Simulation summary

formula	space group	case	observed	method	remark	result
InAlS3	Cm	-1% uniaxial strain along [010]	-	PBE+D3(BJ)	-	lowest optical phonon at the zone centre (negative if imaginary) 47.35 cm⁻¹; mean electronic relative permittivity 6.788; long-wavelength refractive index (mean over directions) 2.605
WZ aluminum arsenide	-	biaxial ε∥ = +3%, (0001) plane	-	CHGNet 0.3.0 (machine-learned potential)	-	lowest optical phonon at the zone centre (negative if imaginary) 25.26 cm⁻¹
CsCl-type ruthenium aluminide	-	biaxial ε∥ = +1%, (001) plane	-	MACE-MPA-0 (machine-learned potential)	-	lowest optical phonon at the zone centre (negative if imaginary) 274.6 cm⁻¹
matlockite PbFCl	-	-2.25% (001) biaxial strain, out-of-plane dimension fixed	-	DFT-PBEsol	-	lowest optical phonon at the zone centre (negative if imaginary) 50.92 cm⁻¹
orthorhombic CaSrZr₂O₆	Amm2	-	-	rigid-ion Morse (force field)	-	lowest optical phonon at the zone centre (negative if imaginary) -69.98 cm⁻¹
VS2	-	sheet, +1.5% uniaxial strain in its plane, at right angles to a shortest lattice vector	-	DFT (LDA)	-	lowest optical phonon at the zone centre (negative if imaginary) 250.3 cm⁻¹
RbAgCl2	P-3m1	-	-	PET-OMat-S (machine-learned potential)	-	lowest optical phonon at the zone centre (negative if imaginary) 38.39 cm⁻¹
Ti2NBr	P-6m2	+2% biaxial strain in the (0001) plane, other dimensions held	-	DFT-PBEsol	-	lowest optical phonon at the zone centre (negative if imaginary) 154.5 cm⁻¹
tetragonal CoNiSi₄	P4/mmm	biaxial ε∥ = -2%, (001) plane	-	GFN1-xTB (tight binding)	-	lowest optical phonon at the zone centre (negative if imaginary) 68.20 cm⁻¹
L21 LuCu₂In	-	under an applied pressure of 5 GPa	-	DFT-PBEsol	-	lowest optical phonon at the zone centre (negative if imaginary) 141.0 cm⁻¹
orthorhombic InB₅N₆	Amm2	-	-	GFN1-xTB (tight binding)	doubtful: it relaxed to a cell whose proportions differ from the given one's by over 8%	lowest optical phonon at the zone centre (negative if imaginary) -359.4 cm⁻¹
orthorhombic MnFePt₂	Pmmm	-	-	MACE-MPA-0 (machine-learned potential)	not the ground state	lowest optical phonon at the zone centre (negative if imaginary) 92.08 cm⁻¹
germanium monosulfide	-	2D sheet	-	DFT-PBEsol	-	lowest optical phonon at the zone centre (negative if imaginary) 84.53 cm⁻¹
sulvanite-type Cu3TaS4	P-43m	-	Cu3TaS4 (P-43m): refractive index = 2.45 (film, at 477 nm, optical interference fringes)	DFT-PBE	-	lowest optical phonon at the zone centre (negative if imaginary) 89.34 cm⁻¹; mean electronic relative permittivity 5.962; long-wavelength refractive index (mean over directions) 2.442; birefringence (extraordinary less ordinary index) 0.000
rhombohedral RuFe₃Si₄	R3	+1% (0001) biaxial strain, out-of-plane dimension fixed	-	PET-OMat-S (machine-learned potential)	-	lowest optical phonon at the zone centre (negative if imaginary) 177.5 cm⁻¹
HgZnSeTe	R3m	-	-	DFT-PBEsol	-	lowest optical phonon at the zone centre (negative if imaginary) 29.61 cm⁻¹